{"formula": "MgCd2As2", "sg": "P-3m1", "xc": "MACE-MPA-0 (machine-learned potential)", "incompressibility [GPa]": 47}
{"formula": "Hf2N2S", "sg": "I4/mmm", "xc": "WC", "average volume per atom [Å^3/atom]": 19.7}
{"formula": "K2HfF4BrCl", "sg": "Cm", "xc": "GGA-PBEsol", "incompressibility [GPa]": 15}
{"formula": "LaCuSb", "sg": "P-6m2", "xc": "PET-MAD-S 1.6 (machine-learned potential)", "shear modulus (VRH average) [GPa]": 35.58, "VRH Young's modulus [GPa]": 91.65, "Poisson's ratio (Voigt–Reuss–Hill average)": 0.288, "longitudinal sound velocity v_l (polycrystalline) [km/s]": 4.056, "polycrystalline transverse sound velocity [km/s]": 2.213, "Θ_D (elastic) [K]": 252.3}
{"formula": "Al4PAs2Sb", "sg": "I-42m", "xc": "HSE", "calculated min. direct gap [eV]": 1.819}
{"formula": "NiPd5", "sg": "Cmmm", "xc": "GGA-PBEsol", "lowest q = 0 optical phonon frequency ν_opt (minus sign if imaginary) [cm^-1]": 129.6}
{"formula": "Na2AgAsSe4", "sg": "I-4", "case": "in the unit cell of Na2AgAsS4", "xc": "GGA-PBEsol", "remark": "without LO-TO splitting", "highest optical phonon frequency at Γ [cm^-1]": 292}
{"formula": "KLaSnF6", "sg": "P3", "xc": "RS-DDH", "calculated energy gap [eV]": 6.66}
{"formula": "LiNi2IO6", "sg": "R3", "xc": "DFT-LDA", "net spin moment [Bohr magnetons per atom]": 0.00}
{"formula": "TaW2Ti", "sg": "Imm2", "xc": "r²SCAN", "D(E) averaged from about 0.4 eV below to about 0.4 eV above E_F [states/eV per atom]": 0.867}
{"formula": "SrCa2Bi2", "sg": "P-3m1", "xc": "GGA-PBEsol", "remark": "without LO-TO splitting", "highest optical phonon frequency at Γ [cm^-1]": 176}
{"formula": "La4Pt2Cu5Ag", "sg": "Fmm2", "xc": "PET-OMat-S (machine-learned potential)", "incompressibility [GPa]": 73}
{"formula": "w-BN", "sg": "P63mc", "case": "uniaxially strained by -1.5% along [11-20]", "xc": "r²SCAN", "remark": "without LO-TO splitting", "highest optical phonon frequency at Γ [cm^-1]": 1151, "measured": "unstrained BN (hexagonal, P63/mmc): highest zone-centre phonon = 1370 cm⁻¹ (Lorentz oscillator parameters from literature infrared data)"}
{"formula": "Mg2SeTe", "sg": "P3m1", "xc": "DFT-LDA", "calculated energy gap [eV]": 1.71}
{"formula": "Ce4Mn4SiGe3", "sg": "I4mm", "xc": "PET-OMat-S (machine-learned potential)", "heat of formation [eV/atom]": -0.47}
{"formula": "CdGaAlSTeSe2", "sg": "P1", "xc": "r²SCAN", "ρ_calc [g/cc]": 4.615, "average nearest-neighbour interatomic distance [angstrom]": 2.407, "lattice parameter along the a axis [angstrom]": 5.849, "lattice constant b [angstrom]": 5.916, "cell parameter along the c axis [angstrom]": 6.754, "mean Se–neighbor distance (3 nearest neighbors) [angstrom]": 2.500}